## MgMnO3 (R-3)
HSE results
high-frequency relative permittivity: 4.87
frequency of the softest optical mode at the Brillouin-zone center: 258 cm⁻¹
highest zone-centre phonon wavenumber with the longitudinal-optical (LO) correction: 763 cm⁻¹

## scheelite HfGeO4
r²SCAN results
high-frequency relative permittivity: 4.34
frequency of the softest optical mode at the Brillouin-zone center: 144 cm⁻¹
highest zone-centre phonon wavenumber with the longitudinal-optical (LO) correction: 830 cm⁻¹

## orthorhombic LaInO3 (Pnma)
r²SCAN results
high-frequency relative permittivity: 4.48
frequency of the softest optical mode at the Brillouin-zone center: 75 cm⁻¹
highest zone-centre phonon wavenumber with the longitudinal-optical (LO) correction: 611 cm⁻¹

## SrSnO3 (strontium tin oxide) (P6_3/mmc)
r²SCAN results
high-frequency relative permittivity: 3.76
frequency of the softest optical mode at the Brillouin-zone center: 78 cm⁻¹
highest zone-centre phonon wavenumber with the longitudinal-optical (LO) correction: 772 cm⁻¹

## orthorhombic VBiO4
HSE results
high-frequency relative permittivity: 5.02
frequency of the softest optical mode at the Brillouin-zone center: -12 cm⁻¹
highest zone-centre phonon wavenumber with the longitudinal-optical (LO) correction: 956 cm⁻¹

## NdFeO3 (neodymium iron oxide) (Pnma)
HSE06, on the structure from r²SCAN results
high-frequency relative permittivity: 5.14
expt.: electronic permittivity = 5.53 (orthorhombic perovskite, single crystal, along b, 300 K, IR reflectivity above phonon frequencies)

## Hf3GeO8 (I-42m)
r²SCAN results
high-frequency relative permittivity: 4.52
frequency of the softest optical mode at the Brillouin-zone center: 89 cm⁻¹
highest zone-centre phonon wavenumber with the longitudinal-optical (LO) correction: 795 cm⁻¹

## CaLu2O4 (Pnma)
r²SCAN results
high-frequency relative permittivity: 3.99
frequency of the softest optical mode at the Brillouin-zone center: 40 cm⁻¹
highest zone-centre phonon wavenumber with the longitudinal-optical (LO) correction: 660 cm⁻¹

## Al4GeO8 (C2/m)
HSE results
high-frequency relative permittivity: 2.97
frequency of the softest optical mode at the Brillouin-zone center: 174 cm⁻¹
highest zone-centre phonon wavenumber with the longitudinal-optical (LO) correction: 952 cm⁻¹

## La2ZnO4 (Pnma)
r²SCAN results
high-frequency relative permittivity: 3.88
frequency of the softest optical mode at the Brillouin-zone center: 50 cm⁻¹
highest zone-centre phonon wavenumber with the longitudinal-optical (LO) correction: 673 cm⁻¹

## Bi2ZrO5 (Pnma)
r²SCAN results
high-frequency relative permittivity: 6.70
frequency of the softest optical mode at the Brillouin-zone center: -8 cm⁻¹
highest zone-centre phonon wavenumber with the longitudinal-optical (LO) correction: 636 cm⁻¹

## Ca24Ru5VO36 (calcium ruthenium vanadium oxide) (P-3)
HSE06, on the structure from r²SCAN results
high-frequency relative permittivity: 4.18

## ZrSi2O6 (C2/c)
r²SCAN results
high-frequency relative permittivity: 2.99
frequency of the softest optical mode at the Brillouin-zone center: 97 cm⁻¹
highest zone-centre phonon wavenumber with the longitudinal-optical (LO) correction: 1185 cm⁻¹

## Sc2Sn3O9 (scandium tin oxide) (P6_3/mcm)
r²SCAN results
high-frequency relative permittivity: 4.18
frequency of the softest optical mode at the Brillouin-zone center: 68 cm⁻¹
highest zone-centre phonon wavenumber with the longitudinal-optical (LO) correction: 762 cm⁻¹

## Cs2Te4O9 (I-42d)
r²SCAN results
high-frequency relative permittivity: 3.88
frequency of the softest optical mode at the Brillouin-zone center: 20 cm⁻¹
highest zone-centre phonon wavenumber with the longitudinal-optical (LO) correction: 791 cm⁻¹
mean wavenumber of the polar vibrational modes: 43 cm⁻¹

## Gd3AlO6 (gadolinium aluminum oxide) (Cmc2_1)
HSE06, on the structure from r²SCAN results
high-frequency relative permittivity: 3.68